ScInGa2O6 (R3)
functional: DFT-PBEsol
calculated VBM–CBM gap: 2.8 eV

RhSn (P213)
functional: DFT-PBEsol
remark: doubtful
DOS within ~0.2 eV of EF: 0.226 states/eV per atom

Pd2Si (palladium silicide) (I4/mmm), neutral Pd monovacancy (V_{Pd}), under +1.5% of biaxial strain in the (001) plane, 24-atom cell, Si-rich
functional: rev-vdW-DF2
remark: doubtful: it includes the strain energy of another functional's geometry
energy of formation: 0.9 eV

ordered Ge0.5Si0.5O2(001) (P2/c), 9.3 Å film
functional: HSE03
ionization energy: 8.6 eV

NbSi6C7 (R3m), P-on-Si substitution (P_{Si}) (site 5 of 6), 16.7% P
functional: DFT-PBE
DOS within ~0.4 eV of EF: 0.210 states/eV per atom

Cd5HgTe6 (P3m1), neutral Cd monovacancy (V_{Cd}) (site 5 of 5), 36-atom cell
functional: WC
remark: doubtful: the moment doesn't fit the electron count, so bands are partly filled on this k-mesh
net magnetic moment of the simulation cell (spin only): 0.759 μ_B
maximum spin magnetic moment on a single atom: 0.070 μ_B

MnFeCo2(110) (P4mm), 6.9 Å film
functional: DFT-r2SCAN
remark: doubtful
work function: 4.5 eV

InPb(11-20) (R-3m), 10.5 Å film
functional: DFT-PBE
E_surf: 0.3 J m⁻²

ordered ZnS0.5Se0.5 (P3m1), neutral Zn monovacancy (V_{Zn}) (next to 3 S and 1 Se), under +1% of biaxial strain in the (0001) plane, 36-atom cell, from the pure elements
functional: DFT (LDA)
remark: doubtful: it includes the strain energy of another functional's geometry
energy of formation: 3.8 eV

CrMn2Te3 (P-1), In-on-Cr substitution (In_{Cr}), 1 in 4
functional: DFT-PBEsol
energy of substitution: 0.4 eV

ordered Ta0.5Nb0.5S0.5Se1.5 (P3m1), Bi-on-Se substitution (Bi_{Se}) (site 2 of 6), 1 in 18
functional: PBE+D3(BJ)
energy of substitution: 1.5 eV

ThOSe (thorium oxyselenide) (P4/nmm), (100) slab, 10.0 Å film
functional: DFT-PBEsol
calculated VBM–CBM gap: 1.3 eV
measured: bulk ThOSe (P4/nmm): band gap = 1.65 eV (single crystal, single-crystal optical absorption)

HfTi3O8 (C222), N substituting for O (site 1 of 3), 1 in 24
functional: PBE+U
net magnetic moment of the simulation cell (spin only): 1 μ_B
maximum spin magnetic moment on a single atom: 0.658 μ_B

In3Al2GaP3As3(010) (Cm), 18.4 Å film
functional: MS2
EA: 4.1 eV

Cu3Au-type NbIr3(111), 9.1 Å film
functional: DFT-PBE
DOS within ~0.2 eV of EF: 0.821 states/eV per atom

ordered MoS1.5Se0.5 (P21/m), two-dimensional structure, 3 layers
functional: DFT (LDA)
directional harmonic mean hole mass ⟨1/mh*⟩⁻¹: 0.924 mₑ

Li4NF (I41/a)
functional: DFT-PBEsol
remark: doubtful
directional harmonic mean hole mass ⟨1/mh*⟩⁻¹: 4.243 mₑ

Cs2ClBr (P4/mmm), neutral Br vacancy, 32-atom cell, from the pure elements
functional: DFT-r2SCAN
energy of formation: 4.6 eV

AgCu3O2 (R-3m)
functional: MACE-MPA-0 (machine-learned potential)
volume per atom: 15 Å3/atom

Ba2LaNbO6 (C2/m), neutral O monovacancy (V_{O}) (3-fold site), 30-atom cell
functional: WC
remark: doubtful: the moment doesn't fit the electron count, so bands are partly filled on this k-mesh
net magnetic moment of the simulation cell (spin only): 0.548 μ_B
maximum spin magnetic moment on a single atom: 0.131 μ_B

TiB (Pnma)
functional: DFT-PBE
volume per atom: 11 Å3/atom
measured: volume = 10.67 Å³/atom (diffraction)

ordered InAs0.75Sb0.25 (P-43m)
functional: DFT (LDA)
volume per atom: 29 Å3/atom

ordered Mg0.5Zn0.5Bi2O6 (Pm)
functional: DFT-PBEsol
mean interatomic distance between magnesium and its 6 nearest neighbouring atoms: 2.127 Å
mean interatomic distance between zinc and its 6 nearest neighbouring atoms: 2.127 Å

ordered Sc0.5In0.25Ga0.25N (Pmm2)
functional: HSE03
calculated VBM–CBM gap: 2.5 eV